DFT results

Rb3NiF7 (space group P4/mbm, no. 127) was studied in r²SCAN, where its formation energy equals -2.56 eV atom⁻¹.

Li2CrO4 (space group I-42d) was studied in PBEsol, where its net magnetic moment μ equals 0.00 μ_B/atom.

Li2Mn3V2Cl12 (space group C2/m, no. 12) was studied in PBE, where its net magnetic moment μ equals 0.47 μ_B/atom.

Li3Mn2NbO6 (space group C2/m, no. 12) was studied in r²SCAN+U, where its crystal density equals 4.38 g/cm³ and its E_compound − E_competing phases equals 52 meV per atom.

Within r²SCAN, Fe2AsSe3 (space group C2/m, no. 12) is found to have a formation energy of -0.24 eV atom⁻¹.

LiPtAl2O4 (space group P-3m1) was studied in PBE, where its formation energy equals -2.32 eV atom⁻¹.

Within r²SCAN, Ti4Ru7Sn4 (space group P-43m, no. 215) is found to have a G-modulus of 100 GPa and an elastic modulus of 257 GPa.

Within r²SCAN, LiSbS2 (space group C2/c, no. 15) is found to have a crystal density of 3.71 g/cm³, an E_compound − E_competing phases of 15 meV per atom and a cohesion energy of 3.28 eV atom⁻¹.

Within r²SCAN, Cs2Zn3GeSb4 (space group C222, no. 21) is found to have an average volume per atom of 31.6 Å3/atom.

Within r²SCAN, MnPd3H (space group Pm-3m, no. 221) is found to have a calculated bandgap of 0.00 eV.

Within r²SCAN, BeGaBS4 (space group I-4, no. 82) is found to have an average volume per atom of 16.9 Å3/atom.

MnTcO3 (space group R3c, no. 161) was studied in r²SCAN+U+rVV10, where its crystal density equals 6.08 g/cm³ and its E_compound − E_competing phases equals -6 meV per atom.

Cd3Te4 (space group R-3m, no. 166) was studied in r²SCAN+rVV10, where its calculated bandgap equals 0.00 eV.

Within optB86b-vdW, Sn3Br2Cl4 (space group Amm2, no. 38) is found to have a formation energy of -1.05 eV atom⁻¹.

Rb2S (space group I4_1/amd, no. 141) was studied in r²SCAN+rVV10, where its average volume per atom equals 53.7 Å3/atom. Measurements on Rb2S (Fm-3m) find a volume of 37.31 Å³/atom (diffraction).

Within r²SCAN+rVV10, La4Pb3 (space group I-43d) is found to have an average volume per atom of 34.3 Å3/atom. As measured, it has a volume of 33.81 Å³/atom (diffraction).

Bi2C40(CO3)3 (space group R3) was studied in r²SCAN+rVV10, where its bulk modulus equals 123 GPa.

WO2 (space group P2_1, no. 4) was studied in PBEsol, where its thermal pressure coefficient at 300 K (PBEsol) equals 2.42 MPa/K.

Within r²SCAN, Ti2TaC2 (space group P6_3mc, no. 186) is found to have an average volume per atom of 12.2 Å3/atom.

CsZnP (space group P6_3/mmc, no. 194) was studied in r²SCAN+rVV10, where its average volume per atom equals 27.7 Å3/atom.

Li2BaTe2 (space group P-3m1, no. 164) was studied in HSEsol, where its net magnetic moment μ equals 0.00 μ_B/atom.

MgCoMnO4 (space group Imma) was studied in r²SCAN+U, where its average volume per atom equals 10.4 Å3/atom.

Rb2MgPdF6 (space group I4/mmm) was studied in r²SCAN+rVV10, where its formation energy equals -2.82 eV atom⁻¹.

PbSc2Se4 (space group Cmcm, no. 63) was studied in r²SCAN+rVV10, where its average volume per atom equals 24.4 Å3/atom.

Within r²SCAN, TiMnSn (space group P4/nmm) is found to have a net magnetic moment μ of 0.97 μ_B/atom.

Within an optimally tuned hybrid (PBE-based), Cs2HfF6 (space group Fm-3m) is found to have a tuned short-range exact-exchange mixing parameter of 43.4 % and a position variance ⟨r²⟩ − ⟨r⟩² of the tuning Wannier function of 1.07 Å².

Sr14(O2)15 (space group P-1, no. 2) was studied in r²SCAN, where its average volume per atom equals 14.8 Å3/atom.

Na3BiO4 (space group C2/c, no. 15) was studied in PBE, where its net magnetic moment μ equals 0.00 μ_B/atom.

Ti7B10N2 (space group R-3m, no. 166) was studied in PBE, where its net magnetic moment μ equals 0.00 μ_B/atom.

Within r²SCAN, LaCo2Al2 (space group I4/mmm, no. 139) is found to have an average volume per atom of 17.5 Å3/atom.

Within an independent-particle absorption spectrum (r²SCAN+rVV10, shifted to HSE06's gap), MoO3 (space group Pm, no. 6) (gap: HSE06, wavelength: 589, thickness: 500) is found to have a calculated blueshift of the optical absorption onset from the electronic band gap of 2.12 eV, a refractive index at a wavelength of 589 nm of 2.42 and a double refraction for 589 nm light of 0.118. Experimentally, MoO3 (Pnma) has a refractive index of 2.3.

Within a learned potential, which relaxed it where DFT didn't, K2Na12Cd2O9 (space group I-4m2, no. 119) is found to have a MLIP-optimized volume of 14.67 Å3/atom, a ML-potential formation energy at its own relaxed geometry of -1.334 eV atom⁻¹ and an energy above the hull after geometry optimization with a machine-learning force field alone of 70 meV per atom.